Simulation summary

[r2SCAN] SrCaCdS3 [C2/c, monoclinic], at the lattice parameters of SrCaMgS3: calculated smallest direct gap = 2.903 eV
[HSE06] Mo3WO12 [Cm], +1.2% biaxial strain in the (001) plane: calculated smallest direct gap = 2.702 eV
[r2SCAN] CdPb2S3 [Immm, orthorhombic]: calculated smallest direct gap = 1.578 eV
[SOGGA] layered LiNbO2, -2% isotropic strain within the (10-10) plane: calculated smallest direct gap = 1.492 eV
[DD-r2SCANH+SOC] La2SeF2Cl2 [R-3m, rhombohedral], +1.2% uniaxial strain parallel to [1-100]: calculated smallest direct gap = 4.548 eV
[HSE06] MgCu2O4 [I41/a]: calculated smallest direct gap = 2.129 eV
[M06] NaHf2N3 [P-3m1, trigonal], +1% biaxial strain in (0001), no Poisson relaxation: calculated smallest direct gap = 4.478 eV
[TASK] Sr2AsI [R-3m, rhombohedral], +1.5% uniaxial strain parallel to [1-100]: calculated smallest direct gap = 2.795 eV
[HSE06] CoI3 [R-3, rhombohedral], under 3 GPa: calculated smallest direct gap = 1.628 eV
[r2SCAN0] Sc2InAlN4 [Cmmm], -3% biaxial strain in the (100) plane, other dimensions held: calculated smallest direct gap = 2.900 eV
[r2SCANh] CuGa3P2Te2 [P-4m2, tetragonal], at the lattice parameters of CuGa3P2Se2: calculated smallest direct gap = 1.040 eV
[GW (G0W0 from HSE06)] t-Se, shear strain of +1.12% between the [0001] and [1-100] directions: calculated smallest direct gap = 2.059 eV [measured: unstrained Se (P3221): smallest direct gap 1.95 eV (at an unstated temperature)]
[r2SCAN] ordered GeS0.2Se0.6Te0.2 [R3m, rhombohedral], -0.5% isotropic strain within the (0001) plane: calculated smallest direct gap = 0.739 eV
[PBEsol] K2AcLaSe4 [P2/m, monoclinic], at the lattice parameters of K2AcLaS4: calculated smallest direct gap = 2.022 eV
[HSE06] KPbIrH6 [P3m1]: calculated smallest direct gap = 3.151 eV
[evGW0@PBEsol] ordered Cs0.5Rb0.5LiHgS2 [Cmm2, orthorhombic]: calculated smallest direct gap = 4.340 eV
[LDA] RbCdBiF6 [P312, trigonal]: calculated smallest direct gap = 4.532 eV
[r2SCAN] CdTe [Pmmn]: calculated smallest direct gap = 1.208 eV [measured: CdTe (zinc blende, F-43m): band gap 1.5 eV]
[HSE06] SrThBr6 [R-3], +2% biaxial strain in the (0001) plane: calculated smallest direct gap = 5.561 eV
[DD-r2SCANH] Cs2CdZrO4 [I-4, tetragonal]: calculated smallest direct gap = 6.159 eV
[HISS] ordered Hg0.4Cd0.6S0.4Te0.6 [Imm2, orthorhombic]: calculated smallest direct gap = 0.958 eV, hole effective mass m_h* harmonically averaged over directions = 0.230 m_0
[LC-ωPBE] La2Y2O4TeSe [Amm2, orthorhombic], +2% isotropic strain within the (001) plane: calculated smallest direct gap = 7.459 eV
[HSE06] GaAlS2Se [Cm, monoclinic], under uniaxial strain of +2.4% in the [010] direction, other dimensions fixed: calculated smallest direct gap = 3.054 eV
[r2SCAN+rVV10] Mg2Hg2SSe3 [P3m1], -3% biaxial strain in the (10-10) plane: calculated smallest direct gap = 0.370 eV